DFT (PBEsol) run on PbBr2, sheet finished: electron affinity = 4.26 eV
DFT (r2SCAN) run on anatase hafnium oxide (I4_1/amd, no. 141), (001) surface, film 13.2 angstroms in thickness finished: electron affinity = 2.15 eV; vs measured: HfO2 (phase not stated): electron affinity = 2.7 eV
DFT (LDA) run on Tl4O3 (P2_1/m, no. 11), 2D sheet, 1L finished: electron affinity = 3.88 eV
DFT (LDA) run on ZrSiN2F2, thin film exposing the (010) face, ca. 7 Å thick, in the ordered crystal's own setting, outermost F sites occupied by Cl finished: electron affinity = 3.25 eV
PBE+D3(BJ) run on BiSc3SeTe5 (Cm, no. 8), 2D sheet, 1L (remark: doubtful) finished: electron affinity = 4.22 eV
DFT (PBEsol) run on TiGeO4 (P2_1/c, no. 14), (001) surface, film 7.4 angstroms in thickness finished: electron affinity = 4.78 eV
HSE06@PBE run on Ca2Zn2S3Se (P3m1), (11-20) surface, 6.3 Å film finished: electron affinity = 2.56 eV
hybrid DFT (HSE06) run on CdHgTe2 (P3m1), (11-20) surface, 6.9 Å film finished: electron affinity = 3.68 eV
PBE+D3(BJ) run on In4GaP5 (R3m, no. 160), (11-20) surface, film 8.3 angstroms in thickness finished: electron affinity = 4.06 eV
LAK run on Hf2ZrS6 (R-3), sheet, 1 layer finished: electron affinity = 5.10 eV
HSE06@PBE run on GaAlO3 (R3c, no. 161), (11-20) surface, film 7.3 angstroms in thickness finished: electron affinity = 4.41 eV
PBEsol+D3(BJ) run on corundum-type indium sulfide, (0001) surface, film 11.9 angstroms in thickness finished: electron affinity = 5.93 eV
DFT (PBE) run on GaAlPSb (R3m), (11-20) surface, 4.1 Å film finished: electron affinity = 3.68 eV
DFT (LDA) run on CuInPI (R3m, no. 160), (11-20) surface, film 18.6 angstroms in thickness finished: electron affinity = 4.32 eV
DFT (PBEsol) run on BaSrF2I2, sheet finished: electron affinity = 2.43 eV
DFT (PBE) run on Zn5S2Se3 (I-4m2, no. 119), (100) surface, film 4.0 angstroms in thickness finished: electron affinity = 3.38 eV
DFT (PBEsol) run on silver sulfide (Ag2S) (P4_32_12, no. 96), (100) surface, film 8.9 angstroms in thickness finished: electron affinity = 4.48 eV; vs measured: Ag2S (P21/c): electron affinity = 3.66 eV
PBE+D3 run on CaCdI4 (P2/m, no. 10), 2D sheet, 2-layer-thick film finished: electron affinity = 3.88 eV
DFT (LDA) run on Cd2Zn3S4Se (R3m, no. 160), (11-20) surface, film 7.9 angstroms in thickness finished: electron affinity = 4.21 eV
DFT (PBEsol) run on RbYCdAs2 (Cmc2_1, no. 36), (010) surface, film 22.5 angstroms in thickness finished: electron affinity = 3.09 eV
DFT (PBE) run on wurtzite AlAs (P63mc), (11-20) surface, 4.0 Å film finished: electron affinity = 3.68 eV; vs measured: AlAs (F-43m): electron affinity = 3.5 eV (300 K)
vdW-DF-cx run on Sn5S7Se3 (Cm, no. 8), 2D sheet, 1L finished: electron affinity = 5.26 eV
hybrid DFT (HSE06) run on In3GaAs2Sb2 (Cm, no. 8), (010) surface, film 11.0 angstroms in thickness finished: electron affinity = 3.98 eV
DFT (PBEsol) run on orthorhombic Ca3NAs, (001) surface, film 6.7 angstroms in thickness finished: electron affinity = 1.60 eV
DFT (LDA) run on HfZrSeS5, 2D sheet (remark: doubtful) finished: electron affinity = 5.11 eV
vdW-DF-cx run on GeSb2STe3 (R3m, no. 160), 2D sheet, 1L (remark: doubtful) finished: electron affinity = 4.97 eV
PBE+D4 run on wurtzite aluminum nitride, (10-10) surface, film 10.8 angstroms in thickness finished: electron affinity = 2.91 eV; vs measured: AlN (P63mc): electron affinity = 1.9 eV
DFT (LDA) run on rock-salt rubidium chloride (Fm-3m, no. 225), (001) surface, film 16.4 angstroms in thickness finished: electron affinity = 1.70 eV; vs measured: RbCl (Fm-3m): electron affinity = 0.5 eV (film, photoelectric yield with synchrotron radiation)
DFT (PBEsol) run on HgZnSeTe (P3m1, no. 156), (11-20) surface, film 6.4 angstroms in thickness finished: electron affinity = 3.91 eV
rev-vdW-DF2 run on Sn2BiSb3Te8 (Pm, no. 6), 2D sheet, 1L finished: electron affinity = 4.48 eV
DFT (PBEsol) run on half-Heusler HfNiSi, (110) surface, film 8.1 angstroms in thickness finished: electron affinity = 3.94 eV
DFT (PBE) run on GaAlS3 (C2/m, no. 12), (001) surface, film 6.9 angstroms in thickness finished: electron affinity = 4.77 eV